First-principles data

LaTaO4 (space group I4_1/a, #88), (001)-plane biaxial strain: +1.2% | SCAN+rVV10 | E_strain 2.880 meV atom⁻¹ | mean in-plane stress (negative in compression) 2.931 GPa
Bi3SbS4Br4 (space group P1, #1), (100)-plane biaxial strain: -1.2% | SevenNet-0+D3(BJ) (machine-learned potential) | E_strain 1.204 meV atom⁻¹ | mean in-plane stress (negative in compression) -0.616 GPa
LaIr3Pt2 (space group P6/mmm, #191) | optB88-vdW | density of states N(E) averaged over approximately EF ± 0.2 eV 0.865 states/eV per atom
Ba2AgCu (space group R3m, #160), (11-20)-plane biaxial strain: -1% | DFT (LDA) | density of states N(E) averaged over approximately EF ± 0.2 eV 0.527 states/eV per atom | mean Fermi speed 4.472 10⁵ m/s | E_strain 0.867 meV atom⁻¹ | mean in-plane stress (negative in compression) -0.390 GPa
AgAuS (space group P2_1/m, #11), (100)-plane biaxial strain: -2% | SevenNet-l3i5+D3(BJ) (machine-learned potential) | cell volume per atom 22.0 Å^3/atom
Li3SbSe4 (space group I-42m, #121), lattice fixed to that of Li3SbS4 | DFT (PBEsol) (remark: without LO-TO splitting) | maximum zone-center phonon frequency (no LO-TO splitting) 471 cm-1
Ti2TaVMn (space group Fmm2, #42) | MACE-MPA-0 (machine-learned potential) | maximum zone-centre phonon frequency ω_max of the modelled cell 248.7 cm-1
Ti3Ta2NbCu3Ru3 (space group Cmm2) | r2SCAN+rVV10 | cell volume per atom 14.7 Å^3/atom
ZrAgGa (space group F-43m, #216) | vdW-DF-cx (remark: without LO-TO splitting) | maximum zone-center phonon frequency (no LO-TO splitting) 211 cm-1
Ba2BiTaO6 (space group C2/m, #12), -2% axial strain in the [001] direction | HSEsol | calculated smallest direct gap 3.465 eV [measured: Ba2BiTaO6 (R-3): band gap 3.2 eV (film, 40 nm, optical absorption)]
ZrSSe (space group P21/m), +1.5% biaxial strain in the (100) plane | rVV10 | cell volume per atom 25.3 Å^3/atom
In4NPAs2 (space group P-4m2, #115) | DFT (PBEsol) | bulk modulus K 71 GPa
CdZn3Te4 (space group P-43m, #215), lattice fixed to that of PbZn3Te4 | hybrid DFT (HSE06) | calculated smallest direct gap 1.509 eV
TaNb2RuN4 (space group Pmm2, #25) | optB88-vdW | cell volume per atom 10.9 Å^3/atom
In2AlGaP3As (space group Cm, #8) | DFT (LDA) | calculated smallest direct gap 0.775 eV
HgB2C8As8 (space group P-3m1, #164) | SG4 (remark: doubtful: it includes the strain energy of another functional's geometry) | enthalpy of formation 1.46 eV/atom
NaLiBe2Sb2 (space group C2/m, #12) | DFT (PBEsol) | calculated band-gap energy 0.84 eV
HfZrSn2S8 (space group Cm) | r2SCAN+D3(BJ) | ρ_calc 4.610 g cm⁻³ | mean NN distance 2.556 Å | length of lattice vector a 24.60 Å | cell parameter along the b axis 3.656 Å | cell length c 6.331 Å | β angle of the conventional unit cell 104.9 degrees
SrSb2SnO6 (space group R3, #146), +4.5% axial strain in the [0001] direction | hybrid DFT (HSE06) | calculated smallest direct gap 4.404 eV
YRhAuCd (space group Pmmm, #47) | rev-vdW-DF2 | density of states N(E) averaged over approximately EF ± 0.2 eV 0.592 states/eV per atom | mean Fermi speed 5.112 10⁵ m/s
InAuI2 (space group C2/m, #12) | DFT (PBEsol) (remark: doubtful: the gap is so narrow that the bands may be crossed or inverted) | calculated band-gap energy 0.06 eV
Sr2SeH2 (space group I4/mmm, #139) | PET-MAD-S 1.6+D3(BJ) (machine-learned potential) | min. optical phonon freq. at Γ (imag. as negative) 104.8 cm-1
Rb2NaAsCl6 (space group Fm-3m, #225) | DFT (r2SCAN) | cell volume per atom 27.8 Å^3/atom
ZrAuIn2 (space group P4/mmm) | DFT (r2SCAN) | density of states N(E) averaged over approximately EF ± 0.2 eV 0.394 states/eV per atom | mean Fermi speed 6.087 10⁵ m/s